DFT results

InGaAlP3 [#44]
functional: GFN1-xTB (tight binding)
remark: without LO-TO splitting
highest-frequency Γ mode without LO–TO splitting: 380 cm⁻¹

TiMoCu2 [#187]
functional: SevenNet-0 (machine-learned potential)
remark: without LO-TO splitting
highest-frequency Γ mode without LO–TO splitting: 246 cm⁻¹

ZrSiC2 [R3m]
functional: PBEsol
remark: without LO-TO splitting
highest-frequency Γ mode without LO–TO splitting: 765 cm⁻¹

LaOCl [#129], pressurized to 4.5 GPa
functional: PBEsol
remark: without LO-TO splitting
highest-frequency Γ mode without LO–TO splitting: 477 cm⁻¹

AlBP2 [#115], -1.5% isotropic strain within the (110) plane
functional: LDA
remark: without LO-TO splitting
highest-frequency Γ mode without LO–TO splitting: 689 cm⁻¹

SnSiO4 [#82], -3.6% uniaxial strain parallel to [001]
functional: PBEsol
remark: without LO-TO splitting
highest-frequency Γ mode without LO–TO splitting: 941 cm⁻¹

ScInN2 [#156]
functional: PBEsol
remark: without LO-TO splitting
highest-frequency Γ mode without LO–TO splitting: 562 cm⁻¹

Al4AsSb3 [#115]
functional: PET-MAD-S 1.6 (machine-learned potential)
remark: without LO-TO splitting
highest-frequency Γ mode without LO–TO splitting: 349 cm⁻¹

A15 V3Sn [Pm-3n]
functional: MACE-MPA-0 (machine-learned potential)
remark: without LO-TO splitting
highest-frequency Γ mode without LO–TO splitting: 201 cm⁻¹

TaRuNiAl [#99]
functional: PBEsol
remark: without LO-TO splitting
highest-frequency Γ mode without LO–TO splitting: 328 cm⁻¹

NbTa2 [P-3m1]
functional: r²SCAN
remark: without LO-TO splitting
highest-frequency Γ mode without LO–TO splitting: 166 cm⁻¹

HfZr2TiN4 [P4/mmm]
functional: r²SCAN
remark: without LO-TO splitting
highest-frequency Γ mode without LO–TO splitting: 546 cm⁻¹

TaTiCo6 [#187]
functional: EAM (force field)
remark: without LO-TO splitting
highest-frequency Γ mode without LO–TO splitting: 330 cm⁻¹

delafossite ScCuO2 [R-3m], +2% biaxial strain in the (10-10) plane
functional: PBEsol
remark: without LO-TO splitting
highest-frequency Γ mode without LO–TO splitting: 656 cm⁻¹

In2BPAs2 [#119]
functional: SevenNet-0 (machine-learned potential)
remark: without LO-TO splitting
highest-frequency Γ mode without LO–TO splitting: 660 cm⁻¹

W2RuCu [#139]
functional: PBEsol
remark: without LO-TO splitting
highest-frequency Γ mode without LO–TO splitting: 235 cm⁻¹

BePbSnSe3 [#156]
functional: PBEsol
remark: without LO-TO splitting
highest-frequency Γ mode without LO–TO splitting: 452 cm⁻¹

marcasite-type OsP2
functional: PBEsol
remark: without LO-TO splitting
highest-frequency Γ mode without LO–TO splitting: 539 cm⁻¹

B1 MgO
functional: PBE
remark: without LO-TO splitting
highest-frequency Γ mode without LO–TO splitting: 374 cm⁻¹
experiment: highest zone-centre phonon 396 cm⁻¹ (rocksalt, single crystal, 300 K, infrared spectroscopic ellipsometry)

stannite Cu2ZnGeSe4
functional: PBEsol
remark: without LO-TO splitting
highest-frequency Γ mode without LO–TO splitting: 261 cm⁻¹

Zn2SSe [#115], +4.5% equibiaxial strain in (001), other strain components zero
functional: PBEsol
remark: without LO-TO splitting
highest-frequency Γ mode without LO–TO splitting: 249 cm⁻¹

TiTaRe2 [#99]
functional: r²SCAN
remark: without LO-TO splitting
highest-frequency Γ mode without LO–TO splitting: 309 cm⁻¹

NbO [#221]
functional: PBEsol
remark: without LO-TO splitting
highest-frequency Γ mode without LO–TO splitting: 511 cm⁻¹

In3AlSb4 [#115]
functional: PBEsol
remark: without LO-TO splitting
highest-frequency Γ mode without LO–TO splitting: 302 cm⁻¹

WMoCAl [#156]
functional: PBEsol
remark: without LO-TO splitting
highest-frequency Γ mode without LO–TO splitting: 673 cm⁻¹

hexagonal close-packed Zr
functional: PBEsol
remark: without LO-TO splitting
highest-frequency Γ mode without LO–TO splitting: 159 cm⁻¹

Ru5Ir [#155]
functional: PBEsol
remark: without LO-TO splitting
highest-frequency Γ mode without LO–TO splitting: 262 cm⁻¹

YAg2B2C [#139]
functional: r²SCAN
remark: without LO-TO splitting
highest-frequency Γ mode without LO–TO splitting: 1451 cm⁻¹

rocksalt HfC [#225], -3% uniaxial strain parallel to [001]
functional: PET-OMAD-S (machine-learned potential)
remark: without LO-TO splitting
highest-frequency Γ mode without LO–TO splitting: 513 cm⁻¹

Al4As3Sb [#156]
functional: PBEsol
remark: without LO-TO splitting
highest-frequency Γ mode without LO–TO splitting: 374 cm⁻¹

2H-Ag, pressurized to 1.5 GPa
functional: PBEsol
remark: without LO-TO splitting
highest-frequency Γ mode without LO–TO splitting: 179 cm⁻¹

K4BeSb2 [R-3m]
functional: PBEsol
remark: without LO-TO splitting
highest-frequency Γ mode without LO–TO splitting: 712 cm⁻¹